DFT results

r2SCAN gives Ca3C3S in Cm an atomic volume of 17.6 Å^3/atom.

r2SCAN+rVV10 gives GeBrF in P21/c an atomic volume of 22.9 Å^3/atom.

r2SCAN predicts that NaSrRh4B4 in F222 has an atomic volume of 14.5 Å^3/atom.

r2SCAN+rVV10 gives K2OsONI5 in Pnma an atomic volume of 32.7 Å^3/atom.

r2SCAN predicts that In3PbBi in I4mm has an atomic volume of 33.9 Å^3/atom.

r2SCAN predicts that BaInAsO in Cmc21 has an atomic volume of 25.9 Å^3/atom.

r2SCAN+rVV10 gives KPtAs in P213 an atomic volume of 24.6 Å^3/atom.

r2SCAN gives ordered K0.25Na1.75BeI4 in Pm an atomic volume of 37.3 Å^3/atom.

r2SCAN gives Ca2P2Se6 in P21/c an atomic volume of 25.3 Å^3/atom. Measurements on Ca2P2Se6 (P21/c) find a volume of 24.90 Å³/atom (diffraction).

r2SCAN+rVV10 gives Os2SnGe2 in Pbcn an atomic volume of 16.5 Å^3/atom.

PBEsol predicts that Rh3InPb2 in P-6m2 has an atomic volume of 20.1 Å^3/atom.

PBEsol predicts that CuScSe2 in P3m1 has an atomic volume of 20.2 Å^3/atom.

r2SCAN+D4 gives defect chalcopyrite cadmium gallium selenide in I-4 an atomic volume of 25.6 Å^3/atom. Experiment gives it a volume of 25.28 Å³/atom (diffraction).

r2SCAN predicts that AuCrSe4 in P2/m has an atomic volume of 22.7 Å^3/atom.

r2SCAN+rVV10 predicts that Ba3TiGe2O9 in C2/c has an atomic volume of 18.3 Å^3/atom.

r2SCAN+rVV10 predicts that MgSbSe2I in C2/m has an atomic volume of 27.6 Å^3/atom.

PBEsol gives ordered AgTe0.25Se0.25S1.5 in Cm an atomic volume of 21.3 Å^3/atom.

PBEsol predicts that Sc5Ga3 in P63/mcm has an atomic volume of 20.4 Å^3/atom.

r2SCAN+rVV10 predicts that Na2HgSnTe4 in I-4 has an atomic volume of 37.3 Å^3/atom.

r2SCAN predicts that Rb2W4O13 in Pbcm has an atomic volume of 14.5 Å^3/atom.

r2SCAN+rVV10 gives K3TcO2(CN)4 in P-1 an atomic volume of 18.5 Å^3/atom. When it is measured, the volume is 18.93 Å³/atom (90 K, diffraction).

r2SCAN+rVV10 gives Ba2InO3Br in P4/nmm an atomic volume of 19.8 Å^3/atom.

r2SCAN+rVV10 predicts that In5Sn3Ta4S8 in P3m1 has an atomic volume of 21.7 Å^3/atom.

optB86b-vdW gives aluminum thiophosphate (AlPS4) in P-42m an atomic volume of 25.6 Å^3/atom. In the lab, AlPS4 (P222) shows a volume of 23.99 Å³/atom (diffraction).